According to LDA, In₃GaTeSe₃ (Cm, monoclinic) (remark: doubtful: it includes the strain energy of another functional's geometry) has an enthalpy of formation of -0.42 eV per atom.
At the PBEsol level, In₂CS (P3m1, trigonal) shows an enthalpy of formation of 0.24 eV per atom.
At the PBE level, Zr₂CN (C2/m, monoclinic) shows an enthalpy of formation of -1.39 eV per atom.
According to PBE, SrPbF₄ (R-3m, rhombohedral) has an enthalpy of formation of -3.16 eV per atom.
According to PET-OMat-S+D3(BJ) (machine-learned potential), a sheet of Zn2PBr (R3m) (1 layer) has an enthalpy of formation of -0.36 eV per atom.
According to PBEsol, TiMoN₂ (P-6m2, hexagonal) has an enthalpy of formation of -1.25 eV per atom.
According to MACE-MPA-0 (machine-learned potential), a 2D sheet of In₂GaS₄ (P3m1, trigonal) (1 layer) (remark: doubtful: it includes the strain energy of another functional's geometry) has an enthalpy of formation of -0.53 eV per atom.
At the PET-OMAD-S (machine-learned potential) level, 211 MAX phase Nb₂AlC shows an enthalpy of formation of -0.58 eV per atom.
At the PW91 level, SrCaCrReO₆ (F-43m, cubic) (remark: doubtful: it includes the strain energy of another functional's geometry) shows an enthalpy of formation of -2.43 eV per atom.
At the rev-vdW-DF2 level, Mo₄S₃Se₅ (Pm, monoclinic) shows an enthalpy of formation of -0.81 eV per atom.
At the r²SCAN level, Mg3Tm (Pm-3m) shows an enthalpy of formation of 0.05 eV per atom.
At the PBE level, TiW (Cmmm, orthorhombic) shows an enthalpy of formation of -0.01 eV per atom.
According to PBEsol, Hf2TiVSi8 (Cm) has an enthalpy of formation of -0.56 eV per atom.
At the PBE level, BiAsSeTe₂ (R3m, rhombohedral) (remark: doubtful: it includes the strain energy of another functional's geometry) shows an enthalpy of formation of -0.14 eV per atom.
At the PET-MAD-S 1.6 (machine-learned potential) level, Al₂PSb (Cm, monoclinic) shows an enthalpy of formation of -0.44 eV per atom.
According to PBEsol, Ni2ZnCu (Fm-3m) has an enthalpy of formation of -0.13 eV per atom.
At the PBE level, NbMoCN (P3m1, trigonal) shows an enthalpy of formation of -0.53 eV per atom.
At the rVV10 level, SnGe₂SiO₈ (Pm, monoclinic) (remark: doubtful: it includes the strain energy of another functional's geometry) shows an enthalpy of formation of -1.94 eV per atom.
According to PBEsol+D3, a 2D sheet of tetragonal barium tin tetrafluoride (1 layer) (remark: doubtful: it includes the strain energy of another functional's geometry) has an enthalpy of formation of -3.09 eV per atom.
At the LDA level, sodium bismuth disulfide (R-3m, rhombohedral) shows an enthalpy of formation of -0.82 eV per atom.
According to PET-OMat-S (machine-learned potential), RuIr5 (C2/m) has an enthalpy of formation of -0.02 eV per atom.
According to LDA, WMoTe₄ (Pmn2₁, orthorhombic) (remark: doubtful: it includes the strain energy of another functional's geometry) has an enthalpy of formation of -0.20 eV per atom.
At the LAK level, Mg₄SSeTe₂ (Pmm2, orthorhombic) (remark: doubtful: it includes the strain energy of another functional's geometry) shows an enthalpy of formation of -1.22 eV per atom.
According to PET-OMat-S+D3(BJ) (machine-learned potential), Mg2CaCl6 (C2/m) has an enthalpy of formation of -2.32 eV per atom.
At the LAK level, ZrTi₃Cr₂N₆ (P2/m, monoclinic) (remark: doubtful: it includes the strain energy of another functional's geometry) shows an enthalpy of formation of -1.36 eV per atom.
According to PET-OMAD-S (machine-learned potential), CsRbMg2Cl6 (P-6m2) has an enthalpy of formation of -2.00 eV per atom.
At the SCAN level, WMoSTe₃ (Imm2, orthorhombic) (remark: doubtful: it includes the strain energy of another functional's geometry) shows an enthalpy of formation of -0.28 eV per atom.
At the PBEsol level, rhombohedral germanium monotelluride shows an enthalpy of formation of -0.11 eV per atom. Experiment gives GeTe (R3m) a formation enthalpy of -49.6 kJ/mol (at 298 K).
At the PBEsol level, marcasite-type copper diselenide shows an enthalpy of formation of -0.11 eV per atom. In the lab, it shows a formation enthalpy of -39.31 kJ/mol (powder, 298.15 K, EMF).
At the PBEsol level, Hf₃CN₂ (P-3m1, trigonal) shows an enthalpy of formation of -1.70 eV per atom.
According to r²SCAN+D3(BJ), As₂S₂Se (I4₁md, tetragonal) has an enthalpy of formation of -0.04 eV per atom.
At the PBEsol+D3 level, CuPt-ordered Ga2PAs (R3m) shows an enthalpy of formation of -0.34 eV per atom.